Computed values

Within DFT-PBEsol, Ba4AgZn (P4/mmm) is found to have a bulk elastic modulus of 16 GPa. Within PET-OMAD-S (machine-learned potential), Ti4Ta2C5 (C2/m) is found to have a bulk elastic modulus of 209 GPa. FeCoNi3 (R3m) was studied in DFT-PBEsol, where its bulk elastic modulus equals 221 GPa. ScIn2CrO6 (R3) was studied in DFT-PBEsol, where its bulk elastic modulus equals 182 GPa. In6BiSb2Se3 (C2/m) was studied in DFT-r2SCAN, where its bulk elastic modulus equals 56 GPa. CaZn2GaAl (I-4m2) was studied in DFT-PBEsol, where its bulk elastic modulus equals 66 GPa. BaZrP2 (C2/m) was studied in DFT-PBEsol, where its bulk elastic modulus equals 77 GPa. Within rVV10, Bi2SSeI2 (Pm) is found to have a bulk elastic modulus of 19 GPa. Zn7HgSe2Te4S2 (P1) was studied in Stillinger-Weber (force field), where its bulk elastic modulus equals 76 GPa. Within MACE-MPA-0 (machine-learned potential), Pb3S2Te (C2/c) is found to have a bulk elastic modulus of 39 GPa. Co2PtNi4 (Imm2) was studied in DFT-r2SCAN, where its bulk elastic modulus equals 220 GPa. Within rev-vdW-DF2, PdPtSe2O6 (P-1) is found to have a bulk elastic modulus of 30 GPa. AgGaSn2 (P4/mmm) was studied in MACE-MPA-0 (machine-learned potential), where its bulk elastic modulus equals 51 GPa. Within DFT-PBEsol, PdTl2BrCl5 (I4mm) is found to have a bulk elastic modulus of 21 GPa. VSi2O6 (C2/c) was studied in CHGNet 0.3.0 (machine-learned potential), where its bulk elastic modulus equals 73 GPa. HfZrN (P2/m) was studied in DFT-r2SCAN, where its bulk elastic modulus equals 171 GPa. CrIr5 (P-62m) was studied in DFT-PBEsol, where its bulk elastic modulus equals 374 GPa. Within PET-OMat-S (machine-learned potential), silver aluminium telluride (AgAlTe2) (I-42d) is found to have a bulk elastic modulus of 42 GPa. zinc gallium selenide (ZnGa2Se4) (Fd-3m) was studied in GAM, where its bulk elastic modulus equals 48 GPa. In the lab, ZnGa2Se4 (defect stannite, I-42m) shows a bulk modulus of 47 GPa (powder, 300 K, high-pressure X-ray diffraction). Within DFT-HSE06, LaGe3 (R-3m) is found to have a bulk elastic modulus of 71 GPa. Within MACE-MPA-0 (machine-learned potential), Ni2CuAg5Al2 (Pm) is found to have a bulk elastic modulus of 91 GPa. TaNi2Zn (P4/mmm) was studied in DFT-HSE06, where its bulk elastic modulus equals 181 GPa. Si2Ge (P43212) was studied in GFN1-xTB (tight binding), where its bulk elastic modulus equals 60 GPa. Within PET-OMat-S (machine-learned potential), Hf5ZrFeSn2 (Amm2) is found to have a bulk elastic modulus of 112 GPa. YFeF6 (Fm-3m) was studied in PET-OMat-S (machine-learned potential), where its bulk elastic modulus equals 85 GPa. Co4NiCu2 (C2/m) was studied in EAM (force field), where its bulk elastic modulus equals 161 GPa. HfZrMo4O16 (C2) was studied in MACE-MPA-0 (machine-learned potential), where its bulk elastic modulus equals 96 GPa. CoCrP2 (Pmc21) was studied in MACE-MPA-0 (machine-learned potential), where its bulk elastic modulus equals 163 GPa. Within DFT-PBEsol, Pb4SnSe4Te (R-3m) is found to have a bulk elastic modulus of 52 GPa. Within PET-OMat-S (machine-learned potential), SrScAgTe3 (P21/m) is found to have a bulk elastic modulus of 34 GPa. Within DFT-PBEsol, Mg7ZnSeTe7 (Pmm2) is found to have a bulk elastic modulus of 39 GPa. Nb2Ni3Al (P63/mmc) was studied in DFT-PBEsol, where its bulk elastic modulus equals 206 GPa.